Calculations on Sb₂Se₅ in C2/c, #15 with MACE-MPA-0 (machine-learned potential) (remark: without LO-TO splitting) yield a top optical phonon of 226 cm-1.
With HSE06, we obtain for Ba2ZrTiN4 in P4mm (+2.4% biaxial strain in the (001) plane, other dimensions held) (remark: without LO-TO splitting) a top optical phonon of 806 cm-1.
With r²SCAN, we obtain for Pb3S2Te in P-3m1 a calculated band gap of 0.82 eV.
Calculations on CsH₂N in P2₁/m, #11 with TPSSh yield a calculated band gap of 3.21 eV.
Calculations on In₆N₃S₂O in C2/m, #12 with r²SCAN yield a mean distance from the In site to its 6 nearest neighbours of 2.530 Å.
Calculations on BaGa₂PbO₆ in R3̄, #148 with AM05 (remark: doubtful: it includes the strain energy of another functional's geometry) yield an energy of formation of -1.73 eV/atom.
With PBEsol, we obtain for Mg₃STe₂ in Imm2, #44 a volume of 29.3 Å³/atom.
With MACE-MPA-0 (machine-learned potential), we obtain for Pd₃Rh in Pm3̄m, #221 a volume of 15.1 Å³/atom.
In experiments on unstrained Cu0.75Ni0.25 (alloy, Fm-3m), the band gap is 0 eV (metallic, no gap). Calculations on NiCu₃ in Pm3̄m, #221 (fixed NiPt₃ cell) with r2SCAN+SOC yield a calculated band gap of 0.00 eV.
With HSE06+D3, we obtain for CaClI in C2/m, #12 (under an applied pressure of 1 GPa) a calculated smallest direct gap of 5.279 eV.
Experimentally, MgSiN2 (Pna21) at ambient pressure has a thermal conductivity of 23 W/(m K) (ceramic, 300 K) and a thermal conductivity of 23 W/(m K) (polycrystal, 300 K). With r²SCAN, we obtain for chalcopyrite MgSiN₂ (under an applied pressure of 20 GPa) a lowest optical phonon at the zone centre (negative if imaginary) of 319.1 cm⁻¹, a mean lattice thermal conductivity at 300 K of 75.56 W/(m K), a lattice thermal conductivity across the c axis at 300 K of 80.23 W/(m K), a lattice thermal conductivity along the c axis at 300 K of 66.21 W/(m K) and a mean lattice thermal conductivity at 300 K with a single isotope of each element of 80.56 W/(m K).
Calculations on Ti₂FeB₆ in R3̄m, #166 with r²SCAN yield an energy of formation of -0.69 eV/atom.
Calculations on Al₂In₂N₂PAs in P1, #1 with r²SCAN yield a highest zone-centre vibration of the computed cell of 676.3 cm⁻¹ and an energy of mixing from In4N2PAs and Al4N2PAs in the I-4 structure of -14.62 meV/atom.
With r²SCAN, we obtain for Co5Al2In in I4/mmm a net moment of 0.75 μB/atom.
Calculations on LuInSe₂ in R3̄m, #166 with r²SCAN yield an energy of formation of -1.44 eV/atom.
With PBEsol, we obtain for ZrAlGe in P6̄2m, #189 a calculated band gap of 0.00 eV.